r2SCAN gives tetragonal CaCl₂ (external pressure of 1.5 GPa) a hole mass (harmonic mean over directions) of 2.014 m_e. PBE gives MnIn₂Ba₂O₆ in I4/mmm, tetragonal a largest spin moment on one atom of 3.708 μB. PBE predicts that CdInAlO4 in Imma (+2.4% biaxial strain in the (001) plane, other dimensions held) has a hole mass (harmonic mean over directions) of 1.728 m_e and a mean in-plane stress, positive in tension of 6.426 GPa. vdW-DF2 gives SnSc₂CdO₆ in P-3m1, trigonal a calculated band gap of 0.5 eV. RPBE predicts that KTlI2 in P-3m1 has an energy of formation of -1.2 eV/atom. LDA predicts that GaAgS₂ in Pmn2₁, orthorhombic (remark: doubtful: it includes the strain energy of another functional's geometry) has an energy relative to the I-42d order of 96.21 meV/atom. LAK gives BaSrHfSnO6 in F-43m a mean electron mass of 0.37 m_e. PBE gives Ni₄SiGe₃ in Pm, monoclinic (under biaxial strain of +1% in the (001) plane) a lattice constant a of 5.412 Å, a lattice constant b of 3.471 Å, a lattice constant c of 5.749 Å, a density of 7.392 g/cm³, a mean distance to the nearest neighbour of 2.346 Å and a shortest distance from Ge to its first shell of neighbours of 2.354 Å. GW (G0W0@LDA) predicts that CdI2-type MgI₂ (shear strain of +3.38% between the [1-100] and [11-20] directions) has a calculated smallest direct gap of 5.208 eV. HSE06 gives Al₂GaScN₄ in Pm, monoclinic (under biaxial strain of +0.8% in the (001) plane) a calculated band gap of 4.3 eV. PBEsol gives GaB₂N₂As in P3m1, trigonal (external pressure of 7.5 GPa) a lattice constant a of 3.035 Å, a lattice constant c of 7.499 Å, a density of 5.394 g/cm³, a mean distance to the nearest neighbour of 1.753 Å, a shortest distance from B to its first shell of neighbours of 1.533 Å and a longest distance from B to its first shell of neighbours of 2.027 Å. Experimentally, Mn2SeTe (alloy, P63mc) has a band gap of 2.7 eV (film, UV-visible optical transmission). rev-vdW-DF2 gives Mn₂SeTe in P-6m2, hexagonal (under biaxial strain of -0.8% in the (0001) plane) a calculated band gap of 0.0 eV.